DFT results

Tb4GaSbS9 (Aea2) by optB86b-vdW → lattice constant a 13.493 Å, cell parameter along the b axis 13.785 Å, lattice parameter c 14.011 Å; vs lab value: a = 13.53, b = 13.85, c = 14.05 Å (293 K, diffraction, on the paper's own axes)
TbB2 (terbium diboride) (P6/mmm) by revPBE+D3 → lattice constant a 3.261 Å, lattice parameter c 3.873 Å; vs lab value: a = 3.29, c = 3.878 Å (AlB2 type)
Na2B8O13 (sodium octaborate) (P21/c) by HSE06 hybrid DFT → lattice constant a 8.529 Å, cell parameter along the b axis 17.913 Å, beta 94.72 degrees
Cs2ZnGe3Te8 (P212121) by revPBE (remark: it relaxed far from the starting structure) → lattice constant a 8.481 Å, cell parameter along the b axis 16.871 Å, lattice parameter c 18.962 Å; vs lab value: a = 8.134, b = 13.114, c = 18.826 Å (293 K, diffraction, on the paper's own axes)
Ba2ZnV2O8 (barium zinc vanadium oxide) (P21/c) by DFT (PBE) → lattice constant a 8.068 Å, cell parameter along the b axis 16.347 Å, lattice parameter c 6.207 Å, beta 90.33 degrees
HoNiSb (holmium nickel antimonide) (F-43m) by vdW-DF2 → lattice constant a 6.511 Å; vs lab value: a = 6.262 Å (MgAgAs type (half-Heusler))
gamma-silver monoiodide by r2SCANh → lattice constant a 6.589 Å; vs lab value: a = 6.473 Å (sphalerite, 298 K)
perovskite potassium zinc trifluoride by AM05 → lattice constant a 4.077 Å; vs lab value: a = 4.055 Å (cubic perovskite, X-ray diffraction)
tetragonal LaOCl (P4/nmm) by RPBE → lattice constant a 4.166 Å, lattice parameter c 7.211 Å; vs lab value: a = 4.117, c = 6.881 Å
Zr5Sn3 (P63/mcm) by rev-vdW-DF2 → lattice constant a 8.487 Å, lattice parameter c 5.769 Å; vs lab value: a = 8.461 Å (Mn5Si3 type)
CsCl-type LuPd (Pm-3m) by vdW-DF3-opt2 → lattice constant a 3.411 Å; vs lab value: a = 3.415 Å (diffraction)
rocksalt rubidium hydride (Fm-3m) by HSE06+D3 → lattice constant a 5.843 Å; vs lab value: a = 6.05 Å (powder, 300 K)
Cs2MgSn3Se8 (cesium magnesium tin selenide) (P212121) by rev-vdW-DF2 → lattice constant a 7.932 Å, cell parameter along the b axis 12.628 Å, lattice parameter c 18.621 Å; vs lab value: a = 7.905, b = 12.766, c = 18.474 Å (293 K, diffraction, on the paper's own axes)
OsO4 (osmium tetraoxide) (C2/c) by BEEF-vdW → lattice constant a 9.774 Å, cell parameter along the b axis 4.733 Å, lattice parameter c 9.046 Å, beta 116.59 degrees
zabuyelite (dilithium carbonate) (C2/c) by RPBE → lattice constant a 8.455 Å, cell parameter along the b axis 5.070 Å, lattice parameter c 6.599 Å, beta 114.19 degrees; vs lab value: a = 8.345, b = 4.975, c = 6.16 Å (4 K, neutron powder diffraction, on the paper's own axes)
C15 LuAl2 by revPBE+D3 → lattice constant a 7.618 Å; vs lab value: a = 7.742 Å (powder XRD)